| Compound | Space group | System | Theory | Calculated E_gap [eV] | experimental value |
|---|---|---|---|---|---|
| LuOCl (lutetium oxide chloride) | R-3m | - | HSE | 6.09 | - |
| HgCd(SCN)4 | I-4 | - | DD-r2SCANH with spin-orbit coupling | 4.79 | band gap = 3.27 eV |
| CrIrPtBe | P4mm | - | GGA-PBEsol | 0.00 | - |
| Sr2Pb2TeBr6 | Imm2 | - | HSE06+D3 | 3.06 | - |
| BaZrN2 | P4/nmm | start: r²SCAN | GW (G₀W₀@r2SCAN) | 2.21 | band gap = 1.97 eV (polycrystal, optical absorption edge) |
| Ba2ZnBi2 | Ibam | - | GGA-PBEsol | 0.08 | - |
| PbInBSe4 | I-4 | - | r2SCAN+rVV10 | 1.83 | - |
| LaRhH3 | Pm-3m | - | r²SCAN | 0.00 | - |
| Mg2BeP2 | P3m1 | start: r²SCAN | GW (G₀W₀@r2SCAN) | 1.76 | - |
| RbNaSiO3 | Pna2_1 | - | HSE | 5.96 | - |
| Au4P2S6 | C2/m | - | r2SCAN+D4 | 1.47 | - |
| CaBeI4 | I4_1/a | - | HSE | 3.95 | - |
| CsTaF6 (caesium hexafluorotantalate) | Iba2 | spin polarization neglected | r²SCAN | 7.22 | - |
| LiGeClF2 | P2_1/m | - | r2SCAN+rVV10 | 4.76 | - |
| LiScB2C2 | Imm2 | - | r²SCAN | 0.00 | - |
| CaI3(SCN) | P2_1 | - | r2SCAN+rVV10 | 1.27 | - |
| K2CaZrO4 | C2/m | - | HSE | 4.96 | - |
| NO2ClF2 | P1 | - | r2SCAN+D4 | 2.86 | - |
| GaO (gallium(II) oxide) | Pbca | - | HSE | 3.23 | - |
| GaRhO3 | P63/mmc | - | DD-r2SCANH with spin-orbit coupling | 3.62 | - |
| Li3LaO3 | P6_3/mmc | - | HSE | 3.56 | - |
| CdI2-type GeI2 | P-3m1 | - | HSE | 2.56 | band gap = 2.59 eV (optical measurement) |
| FeTe2 (iron ditelluride) | Pa-3 | - | r²SCAN | 0.00 | FeTe2 (Pnnm): band gap = 0.92 eV (thermal gap) |
| BaPdH3 | Pm-3m | - | GGA-PBE | 0.00 | - |